{"compound": "orthorhombic Ga2AlAsSb2", "space_group": "Imm2, No. 44", "system": "(010) face, thickness t = 8.5 Å", "method": "GGA-PBEsol", "ionization energy [eV]": 4.71}
{"compound": "antifluorite sodium selenide", "system": "(110) face, thickness t = 4.8 Å", "method": "GGA-PBE", "ionization energy [eV]": 4.37}
{"compound": "rhombohedral bismuth triiodide", "system": "nanosheet, 2-layer stack", "method": "PBE+D3(BJ)", "ionization energy [eV]": 6.38, "measured": "BiI3 (R-3): ionisation energy = 6.3 eV (film, ultraviolet photoelectron spectroscopy)"}
{"compound": "2H-WSSe", "space_group": "P63mc", "system": "sheet, 2 layers", "method": "r²SCAN+rVV10", "remark": "doubtful", "ionization energy [eV]": 4.56}
{"compound": "trigonal lanthanum yttrium oxide", "space_group": "P-3m1, No. 164", "system": "(11-20) face, thickness t = 5.6 Å", "method": "r²SCAN+D3(BJ)-ATM", "ionization energy [eV]": 3.96}
{"compound": "WSeTe", "system": "nanosheet", "method": "PW91", "remark": "doubtful", "ionization energy [eV]": 5.36}
{"compound": "2H-gallium antimonide", "system": "(10-10) face, thickness t = 14.9 Å", "method": "GGA-PBEsol", "ionization energy [eV]": 4.44, "measured": "GaSb (F-43m): ionisation energy = 4.8 eV (photoemission threshold)"}
{"compound": "rhombohedral SnSb2Te4", "space_group": "R-3m, No. 166", "system": "nanosheet, 2-layer stack", "method": "r²SCAN", "ionization energy [eV]": 4.75}
{"compound": "potassium chloride", "system": "(110)-cut slab, thickness ≈ 9 Å, Cs substituted for the outermost K", "method": "GGA-PBEsol", "ionization energy [eV]": 4.86}
{"compound": "monoclinic ordered Ge0.5Si0.5O2", "space_group": "P21, No. 4", "system": "(001) face, thickness t = 7.1 Å", "method": "GGA-PBE", "ionization energy [eV]": 8.07}
{"compound": "cubic indium nitride", "system": "(110) face, thickness t = 8.8 Å", "method": "GGA-PBEsol", "ionization energy [eV]": 5.27}
{"compound": "monoclinic LiCoF4", "space_group": "P21/c, No. 14", "system": "(010) face, thickness t = 7.2 Å", "method": "r²SCAN+rVV10", "remark": "not the ground state", "ionization energy [eV]": 8.22}